crystal & symmetry & case & expt. & functional & remark & result \\
\hline
carbon dioxide & C2221 & - & CO2 (Pa-3): volume 14.82 Å³/atom (150 K, diffraction) & PBEsol & - & V/N 8 Å3/atom \\
Mg3CdO4 & P-6m2 & - & - & SevenNet-0 (machine-learned potential) & - & heat of formation -2.2 eV/atom \\
MoSi5Sn6 & P3m1 & - & - & r2SCAN & - & spin polarization ratio near the Fermi energy 33.68 % \\
In3GaSeS3 & Pm & - & - & LAK & doubtful: it includes the strain energy of another functional's geometry & heat of formation -0.8 eV/atom \\
BaBePH & P3m1 & - & - & PBEsol & - & V/N 17 Å3/atom \\
Ti2Ta5Nb & I4/mmm & - & - & PET-OMAD-S (machine-learned potential) & - & elastic stiffness c44 28.58 GPa; Poisson's ratio νH in the Hill approximation 0.426; longitudinal sound velocity vl (polycrystalline) 3.743 km s⁻¹; shear sound speed (polycrystalline) 1.342 km s⁻¹; Debye temperature derived from elastic moduli 175.6 K \\
MgHgO2 & Pmmn & - & - & PBEsol & - & computed Eg 0.0 eV \\
Hg2Mg2S3Se & Pmm2 & - & - & PET-MAD-S 1.6 (machine-learned potential) & without LO-TO splitting & ω_max(Γ) 357 1/cm \\
ScZnNiIn & F-43m & - & - & HSE06 & - & computed Eg 0.0 eV \\
L12 Pd3Sn & Pm-3m & +3% biaxial strain in the (110) plane, other dimensions held & - & MACE-MPA-0 (machine-learned potential) & - & min. optical phonon freq. at Γ (imag. as negative) 77.71 1/cm \\
In6NP4As & R3 & - & - & LDA & - & V/N 23 Å3/atom \\
NbIrTiAl & F-43m & - & - & PET-OMat-S (machine-learned potential) & not the ground state; without LO-TO splitting & ω_max(Γ) 298 1/cm \\
wurtzite ZnSe & P63mc & -3% biaxial strain in the (10-10) plane & unstrained ZnSe (zincblende, F-43m): highest zone-centre phonon 207 cm⁻¹ (Raman scattering) & PBEsol+D3(BJ) & without LO-TO splitting & ω_max(Γ) 246 1/cm \\
titanium diantimonide & P4/nmm & - & - & MS1 & - & heat of formation -0.3 eV/atom \\
α-nitrogen(IV) oxide & - & - & - & B3LYP & - & computed direct band gap 4.735 eV \\
TaSi & P213 & - & - & PBEsol & - & heat of formation -0.5 eV/atom \\